Simulation summary

With GGA-PBEsol, we obtain for tetragonal Ti2NbCo (space group P4/mmm) a θD from elastic constants of 333.2 K.
With GGA-PBEsol, we obtain for orthorhombic BaNiSi (space group Cmce) a θD from elastic constants of 245.8 K.
Calculations on ZnHg3Te4 (space group Pmn21) with PET-MAD-S 1.6 (machine-learned potential) yield a θD from elastic constants of 151.8 K.
Calculations on monoclinic aluminum niobate (space group P2/c) with GGA-PBEsol yield a θD from elastic constants of 652.6 K.
With r²SCAN, we obtain for Cu3Nb2O8 (space group P-1) (remark: not the ground state) a θD from elastic constants of 454.9 K.
Calculations on monoclinic Ir4PbGe3 (space group Pm) with PET-OMAD-S (machine-learned potential) yield a θD from elastic constants of 235.0 K.
Calculations on monoclinic PbGe3O8 (space group P2) with r²SCAN yield a θD from elastic constants of 556.0 K.
Calculations on Sc4Te4Se (space group C2/m) with GGA-PBEsol yield a θD from elastic constants of 287.5 K.
Calculations on tetragonal Ti2RuNiSb2 (space group I-42d) with GGA-PBEsol yield a θD from elastic constants of 373.1 K.
With PET-OMat-S (machine-learned potential), we obtain for tetragonal ordered FeGa4Al0.5In0.5 (space group I4/m) a θD from elastic constants of 293.3 K.
With GGA-PBEsol, we obtain for Zr2Ti3N5 (space group Immm) a θD from elastic constants of 793.7 K.
Calculations on TaNb2Mo3 (space group Amm2) with GGA-PBEsol yield a θD from elastic constants of 371.4 K.
Calculations on monoclinic Y5AgS4 (space group C2/m) with PET-MAD-S 1.6 (machine-learned potential) yield a θD from elastic constants of 304.5 K.
With GGA-PBEsol, we obtain for Rb2CaCl2I2 (space group I4/mmm) a θD from elastic constants of 151.8 K.
Calculations on Re6Fe6AlGa3 (space group Fmm2) with PET-OMat-S (machine-learned potential) yield a θD from elastic constants of 310.7 K.
With HSE, we obtain for NaCu3ZrTe2S2 (space group Cmm2) a θD from elastic constants of 201.1 K.
With GGA-PBEsol, we obtain for tetragonal Na2HgSnSe4 (space group I-4) a θD from elastic constants of 121.4 K.
With GGA-PBEsol, we obtain for tetragonal SrAc2S2H4 (space group I4/mmm) a θD from elastic constants of 320.0 K.
Calculations on monoclinic Ti3CuGa3 (space group C2/m) with GGA-PBEsol yield a θD from elastic constants of 425.8 K.
Calculations on orthorhombic ordered Ta0.5Nb1.5Ru (space group Amm2) with r²SCAN yield a θD from elastic constants of 324.7 K.
With GGA-PBEsol, we obtain for tetragonal Zr2MoSi2 (space group P4/mbm) a θD from elastic constants of 536.5 K.
With GGA-PBEsol, we obtain for tetragonal Ba2Sr2S3O (space group I4/mmm) a θD from elastic constants of 291.7 K.
With PET-OMAD-S (machine-learned potential), we obtain for monoclinic ordered Hf0.5Ti2.5Rh4In (space group P2/m) a θD from elastic constants of 328.1 K.
Calculations on MoP (space group Pnma) with HSE yield a θD from elastic constants of 582.1 K. Measurements on MoP (hexagonal WC-type, P-6m2) find a Debye temperature of 573 K (single crystal, calorimetric, specific heat).